Simulation summary

| Crystal | Space group | Method | ΔE_f [eV atom⁻¹] | experiment |
|---|---|---|---|---|
| α-CrF4 | - | r²SCAN | -2.70 | formation enthalpy = -1203 kJ/mol (give or take 0.027, at 298 K, from gas-phase and heterogeneous equilibria) |
| Cs3NiO2(TeO3) | P-1 | r²SCAN | -1.46 | - |
| CLa2O5 | C2 | r²SCAN+rVV10 | -3.05 | - |
| CaCl5CsZn | P-1 | r²SCAN+rVV10 | -2.22 | - |
| Na2Po | Fm-3m | r²SCAN+rVV10 | -0.94 | - |
| BiBr2NdO2 | P4mm | rev-vdW-DF2 | -2.11 | - |
| Ba7Ru4O15Br2 | R-3m | r²SCAN | -2.25 | - |
| BaLi4MgTe4 | P2/m | HSEsol | -1.25 | - |
| Ac2O2Se | Pnma | GGA-PBE | -2.98 | - |
| Al2O6W | P-31m | r²SCAN | -2.83 | - |
| GdNi2Si | Cmcm | r²SCAN | -0.67 | - |
| MgP4Si2Zn | Pc | r²SCAN | -0.45 | - |
| KPdRbSe6 | P4_2/m | r²SCAN+rVV10 | -0.61 | - |
| GdHO2 | P-42_1m | r²SCAN | -2.79 | - |
| AlIrSi | P2_1/m | r²SCAN | -0.60 | - |
| CdGe2Na2S6 | Fdd2 | r²SCAN+rVV10 | -0.81 | - |
| O3SrZr | Imma | HSE | -3.41 | O3SrZr (Pnma): formation enthalpy = -422.6 kcal/mol, or -3.665 eV/atom (298 K) |
| CrH | P6_3/mmc | r²SCAN | 0.04 | formation enthalpy = -6 kJ/mol (298 to 423 K) |
| C2O2S3 | P2_1 | r²SCAN+D4 | -0.34 | - |
| F6MnTi | Fm-3m | r²SCAN | -3.41 | - |
| KNi2F6 | P4/mmm | r²SCAN+U | -2.29 | - |
| KSi3AsSe5 | Cm | r²SCAN | -0.53 | - |
| CoGeMnRh | F-43m | r²SCAN | -0.42 | - |
| In2O4W | C2/c | GGA-PBE | -1.60 | - |